formula & space group & case & functional & remark & result & measured \\
\hline
Ti$_{3}$Ni$_{3}$Al$_{2}$ & #6 & - & PET-OMat-S (machine-learned potential) & - & shear modulus (Hill average) 32.77 GPa; Young's modulus (Hill average) 90.59 GPa & - \\
IrNiGeSi & #31 & - & MACE-MPA-0 (machine-learned potential) & - & volume 14.2 Å³/atom & - \\
TiTaAlC & #164 & P-3m1 order with 17% unlike pairs & PBE & - & formation energy -0.68 eV/atom & - \\
YScInN$_{3}$ & #156 & - & PBE & doubtful: it includes the strain energy of another functional's geometry & formation energy -1.06 eV/atom & - \\
HfZrSn$_{2}$S$_{8}$ & #12 & +1% uniaxial strain along [010], other dimensions held & HSE06@PBE & doubtful: the step to a band edge, which was taken from another method's bands, may not hold here & calculated band gap 1.13 eV & - \\
ScBi$_{2}$FeO$_{6}$ & #146 & +1.5% uniaxial strain along [0001] & PBE & not the ground state & net magnetic moment 0.50 μB/atom & - \\
Na$_{4}$HgTl$_{3}$ & #115 & - & PET-OMAD-S (machine-learned potential) & - & shear modulus (Hill average) 8.43 GPa; Young's modulus (Hill average) 22.42 GPa; elastic constant C11 41.13 GPa; elastic constant C12 4.03 GPa; elastic constant C13 20.61 GPa; elastic constant C33 24.49 GPa & - \\
ZrN & #194 & -3% biaxial strain in the (0001) plane & LDA & - & density of states within about 0.2 eV of the Fermi level 0.287 states/eV per atom; energy relative to the unstrained cell 41.24 meV/atom; mean in-plane stress, positive in tension -19.57 GPa & - \\
CoBrCl & - & atomically thin sheet & r2SCAN & - & net magnetic moment 1.00 μB/atom & - \\
PbSi$_{2}$C$_{3}$ & #156 & - & PBE & - & bulk modulus 155 GPa & - \\
B2 NiAl & - & -0.8% biaxial strain in the (110) plane & PET-MAD-S 1.6 (machine-learned potential) & - & energy relative to the unstrained cell 1.584 meV/atom; mean in-plane stress, positive in tension -2.722 GPa & - \\
Ge$_{2}$SSe$_{3}$ & #5 & - & PBEsol & - & formation energy -0.25 eV/atom & - \\
YIn$_{3}$ & #221 & on the lattice of YTl3 & MACE-MPA-0 (machine-learned potential) & - & longitudinal speed of sound in a polycrystal 3.011 km/s; transverse speed of sound in a polycrystal 1.828 km/s; elastic Debye temperature 199.8 K & - \\
PbSn$_{4}$Te$_{5}$ & #139 & +2% biaxial strain in the (100) plane & rSCAN & - & volume 33.8 Å³/atom & - \\
B2NP & Cm & +0.75% biaxial strain in the (001) plane & PBEsol & - & lattice constant a 10.80 Å; lattice constant b 2.895 Å; lattice constant c 6.941 Å; density 3.181 g/cm³; mean distance to the nearest neighbour 1.694 Å; shortest distance from B to its first shell of neighbours 1.543 Å & - \\
CaAl$_{2}$HfO$_{6}$ & #123 & at 6 GPa & PBE & - & lowest optical phonon at the zone centre (negative if imaginary) -207.7 cm⁻¹ & - \\
HfZrN2 & P4/mmm & - & LAK & - & density of states within about 0.2 eV of the Fermi level 0.312 states/eV per atom; mean Fermi velocity 9.922 10⁵ m/s & - \\
Sc$_{5}$InN$_{6}$ & #164 & - & MACE-MPA-0 (machine-learned potential) & - & lowest optical phonon at the zone centre (negative if imaginary) 82.52 cm⁻¹ & - \\
ScRuGe$_{2}$ & #225 & - & SevenNet-0 (machine-learned potential) & - & elastic constant C11 147.5 GPa; elastic constant C12 145.3 GPa; elastic constant C44 -22.47 GPa & - \\
GaB$_{5}$N$_{3}$P$_{3}$ & #38 & - & r²SCAN+D3(BJ) & - & calculated band gap 0.76 eV & - \\
WMoS$_{3}$Se & #156 & -4.5% uniaxial strain along [0001] & PBE+D3(BJ) & - & mean transverse strain 0.282 % & - \\
CoFe & #166 & - & MACE-MPA-0 (machine-learned potential) & - & energy relative to the Amm2 structure 59.25 meV/atom & - \\
YBiV2O8 & I-4 & - & PBE & - & formation energy -2.46 eV/atom & - \\
B$_{4}$N$_{3}$Sb & #187 & - & PBE+D3(BJ) & - & formation energy 1.19 eV/atom & - \\
Sn & #139 & - & SevenNet-0 (machine-learned potential) & without LO-TO splitting & highest zone-center phonon frequency 176 cm-1 & Sn (beta-Sn, body-centred tetragonal, I41/amd): highest zone-centre phonon 125.1 cm⁻¹ (300 K, Raman scattering) \\
Si$_{2}$CGe & #122 & - & r2SCAN & without LO-TO splitting & highest zone-center phonon frequency 701 cm-1 & - \\
HgZnPI & #25 & -1% biaxial strain in the (001) plane & HSE06@PBE & - & calculated band gap 2.08 eV & - \\
LiBS$_{2}$ & #156 & - & PBEsol & - & hole mass (harmonic mean over directions) 0.890 m_e & - \\
α-NaAlO2 & R-3m & +0.5% uniaxial strain along [1-100] & PBE & - & mean electron effective mass 0.38 m_e & - \\
Ge$_{3}$TiO$_{8}$ & #10 & - & PBEsol & - & static dielectric constant 37.7 & - \\
PtSi & F-43m & - & PBEsol & - & formation energy -0.36 eV/atom & PtSi (Pnma): formation enthalpy -120 kJ/mol (298.15 K) \\
alpha-MgH$_{2}$ & - & - & GW (G₀W₀@PBE) & - & calculated band gap 5.79 eV & - \\